Simulation summary

ε-silver vanadium oxide (C2/m), +3% [001] uniaxial strain by DFT (PBE) -> unit cell dimension a 15.63 angstrom, unit-cell edge length b 3.529 angstrom, lattice constant c 9.860 angstrom, calculated density 4.596 g/cm3, ⟨d<sub>NN</sub>⟩ 1.797 angstrom, smallest first-neighbour distance of silver 2.353 angstrom; vs experiment: Ag2V4O11 (C2/m): a = 15.48, b = 3.582, c = 9.537 Å (on the paper's own axes)
VWN<sub>2</sub> (Pmm2), -2.4% strain along [001], no Poisson relaxation by PBE+rVV10L -> density of states N(E) averaged over approximately E<sub>F</sub> ± 0.2 eV 0.464 states/eV per atom, Fermi velocity averaged over the Fermi surface 4.056 10⁵ m/s, strain energy 11.77 meV atom⁻¹, stress along the uniaxial loading direction (positive for tension) -16.86 GPa
ZrMn<sub>2</sub> (Fd-3m), at the lattice parameters of ZrV<sub>2</sub> by DFT (PBEsol) -> net magnetization 0.64 μ_B/atom
MnS2 (Pa-3) by DFT (PBEsol) -> density of states N(E) averaged over approximately E<sub>F</sub> ± 0.4 eV 0.641 states/eV per atom, spin polarization P close to the Fermi level -94.86 %, maximum site-projected spin moment 1.093 μ_B; vs experiment: MnS2 (pyrite, Pa-3): ordered moment 5 μB (for Mn)
hcp Rh (P63/mmc), -0.5% uniaxial strain along [0001] by DFT (r2SCAN) (remark: doubtful) -> Fermi velocity averaged over the Fermi surface 3.892 10⁵ m/s
ordered Ga<sub>0.5</sub>Al<sub>0.5</sub>N (P3m1) by PET-OMAD-S (machine-learned potential) -> atomic volume 10.9 Å³ per atom
EuGeN2 (P3m1) by PET-OMat-S (machine-learned potential) -> elastic constant C<sub>44</sub> 7.65 GPa
TiSi3O8 (Cmmm) by DFT (PBEsol) -> calculated E<sub>g</sub> 1.71 eV
beta-MgPd<sub>3</sub> by DFT (PBEsol) (remark: doubtful) -> Fermi velocity averaged over the Fermi surface 3.320 10⁵ m/s
CaSnPbCl6 (P312), -1.2% biaxial strain in the (0001) plane by revTPSS -> hole conductivity effective mass (directional harmonic mean) 0.888 m_e
Cd2InAl3O8 (Cm) by DFT (PBE) -> average electron effective mass 0.28 m_e
Pb<sub>2</sub>ZrTaO<sub>6</sub> (P4/mmm), (001) plane strained biaxially by -2.25%, remaining dimensions unchanged by DFT (PBEsol) -> density of states N(E) averaged over approximately E<sub>F</sub> ± 0.2 eV 0.414 states/eV per atom, strain energy 21.97 meV atom⁻¹, average in-plane stress (σ<sub>xx</sub> + σ<sub>yy</sub>)/2 (tensile > 0) -11.56 GPa
SrCu2As2 (P-3m1), +1.2% biaxial strain in the (0001) plane by DFT (r2SCAN) -> atomic volume 20.8 Å³ per atom
ordered In<sub>0.75</sub>Ga<sub>0.25</sub>P (P-43m), -1% [110] uniaxial strain by MACE-MPA-0+D3(BJ) (machine-learned potential) -> lowest ω<sub>opt</sub>(Γ) (< 0 if imaginary) 64.71 cm⁻¹
Ti<sub>4</sub>Ir<sub>5</sub>Ni (P4/mmm) by DFT-LDA (remark: doubtful) -> density of states N(E) averaged over approximately E<sub>F</sub> ± 0.2 eV 0.859 states/eV per atom, maximum site-projected spin moment 0.002 μ_B
BaCoHfO<sub>4</sub> (I4mm) by PET-OMat-S (machine-learned potential) -> atomic volume 13.8 Å³ per atom
Hf<sub>2</sub>W<sub>2</sub>NbN<sub>5</sub> (Cm) by DFT (r2SCAN) (remark: doubtful: it includes the strain energy of another functional's geometry) -> formation enthalpy -1.02 eV per atom
CSi<sub>7</sub> (R3), +0.8% equibiaxial strain in (0001) by DFT (PBEsol) -> out-of-plane strain ε<sub>⊥</sub> for the (0001) orientation -0.429 %
SrC2N2S2 (C2/c) by PET-OMAD-S (machine-learned potential) -> atomic volume 18.6 Å³ per atom; vs experiment: volume 19.12 Å³/atom (diffraction)
rock-salt lanthanum mononitride, -1.2% [001] uniaxial strain by MACE-MPA-0 (machine-learned potential) -> strain energy 1.202 meV atom⁻¹, stress along the uniaxial loading direction (positive for tension) -1.775 GPa
luzonite Al<sub>0.25</sub>Ga<sub>0.75</sub>As (P-43m) by mBJ -> calculated E<sub>g</sub> 1.72 eV; vs experiment: Al0.25Ga0.75As (alloy, F-43m): band gap 1.81 eV (film, 300 K, direct, reflectivity)
gamma-titanium monoaluminide (P4/mmm) by DFT (PBE) -> lowest ω<sub>opt</sub>(Γ) (< 0 if imaginary) 262.3 cm⁻¹
SiC2 (P-3m1), +0.5% biaxial strain in the (0001) plane by DFT (PBEsol) (remark: without LO-TO splitting) -> maximum zone-center phonon frequency (no LO-TO splitting) 1162 cm⁻¹
ordered Sn<sub>0.5</sub>Ge<sub>0.5</sub>O<sub>2</sub> (P2<sub>1</sub>/c), +3% equibiaxial strain in (001) by DFT (PBE) -> average electron effective mass 0.17 m_e
NbW<sub>3</sub>S<sub>3</sub>Se<sub>5</sub> (Pm), +2.4% equibiaxial strain in (001) by GFN1-xTB (tight binding) -> density of states N(E) averaged over approximately E<sub>F</sub> ± 0.4 eV 0.297 states/eV per atom, strain energy 11.74 meV atom⁻¹, average in-plane stress (σ<sub>xx</sub> + σ<sub>yy</sub>)/2 (tensile > 0) 4.136 GPa
zinc-blende GaBi (F-43m), at 2 GPa by rSCAN -> density of states N(E) averaged over approximately E<sub>F</sub> ± 0.2 eV 0.054 states/eV per atom
CuSnO<sub>3</sub> (copper(II) stannate) (R-3) by DFT (PBEsol) -> density of states N(E) averaged over approximately E<sub>F</sub> ± 0.2 eV 0.540 states/eV per atom, spin polarization P close to the Fermi level -99.61 %, maximum site-projected spin moment 0.614 μ_B
Ti<sub>3</sub>AlN<sub>4</sub> (R-3m) by DFT (PBEsol) -> bulk elastic modulus 286 GPa
Sn<sub>2</sub>GeC<sub>5</sub> (Pmm2) by DFT (PBE) (remark: doubtful: it includes the strain energy of another functional's geometry) -> formation enthalpy 0.68 eV per atom
ordered Ge<sub>0.5</sub>Si<sub>0.5</sub>O<sub>2</sub> (C2) by SevenNet-0 (machine-learned potential) -> atomic volume 16.3 Å³ per atom
vacancy-ordered double perovskite Cs2WCl6 (Fm-3m) by DFT (PBEsol) -> bulk elastic modulus 15 GPa
NaTmO<sub>2</sub> (I4<sub>1</sub>/amd), -3% equibiaxial strain in (001) by DFT (PBE) -> atomic volume 13.2 Å³ per atom